| Formula | Symmetry | Case | measured | Method | Remark | Result |
|---|---|---|---|---|---|---|
| La2MoN2O2 | P-6m2 | at 10 GPa | - | LAK | - | magnetic moment 0.2 μB/atom |
| Cs2MgS2O6 | R-3m | - | - | DFT-PBEsol | - | formation energy per atom -1.9 eV atom⁻¹ |
| ScAl3O6 | R-3 | - | - | DFT (LDA) | doubtful: it includes the strain energy of another functional's geometry | formation energy per atom -3.5 eV atom⁻¹ |
| ZnIn₂GeO₆ | R3̄, #148 | - | - | SevenNet-l3i5 (machine-learned potential) | - | incompressibility 130 GPa |
| cubic SrTiO₃ | Pm3̄m, #221 | +2.4% uniaxial strain along [110] | unstrained SrTiO3 (Pm-3m): volume 11.85 Å³/atom (diffraction) | rigid-ion Morse (force field) | - | average volume per atom 12 A^3/atom |
| monoclinic Ga₂O₃ | - | - | static permittivity 10 (β, monoclinic) | DFT-PBEsol | - | static relative permittivity 12 |
| W3ReS4Se4 | P3m1 | - | - | rev-vdW-DF2 | - | formation energy per atom -0.6 eV atom⁻¹ |
| PtGe2Te3 | Immm | - | - | vdW-DF-cx | - | formation energy per atom -0.1 eV atom⁻¹ |